{"compound": "Zn2SiO4-V", "space_group": "Imma", "system": "-3.6% biaxial strain in the (100) plane", "method": "PET-MAD-S 1.6 (machine-learned potential)", "volume [Å³ per atom]": 9.5, "measured": "unstrained Zn2SiO4 (Imma): volume 9.90 Å³/atom (diffraction)"}
{"compound": "Ba2PdNiSb2", "space_group": "P-6m2, no. 187", "system": "+1.2% biaxial strain in the (0001) plane", "method": "DFT-HSE06", "remark": "doubtful: the cells may be in different spin or electronic states, so their differences needn't come from the stated change", "magnetic moment per atom [μ_B/atom]": 0.06}
{"compound": "Ca3MgC6", "space_group": "Pm, no. 6", "method": "DFT-PBEsol", "calculated band gap [eV]": 1.12}
{"compound": "FrMnBi", "space_group": "P4/nmm", "method": "DFT (LDA)", "magnetic moment per atom [μ_B/atom]": 0.00}
{"compound": "TaPtSi", "space_group": "F-43m", "method": "MS-B86bl", "electronic density of states near the Fermi level (within about 0.2 eV) [states/eV per atom]": 1.202, "average v_F [10⁵ m/s]": 2.681, "relative total energy (Pnma phase taken as zero) [meV/atom]": 418.8}
{"compound": "GeSnSTe", "space_group": "R3m", "system": "+1.8% shear strain between [11-20] and [0001]", "method": "mBJ", "calculated band gap [eV]": 0.63}
{"compound": "stannite-type Cu2CdSiTe4", "system": "+1.2% biaxial strain in the (110) plane", "method": "DFT-HSE06", "remark": "doubtful: the k-points may have missed a band edge, or a crossing of bands", "calculated band gap [eV]": 1.21}
{"compound": "LuNi2 Laves phase", "method": "DFT-r2SCAN", "E_f [eV atom⁻¹]": -0.47}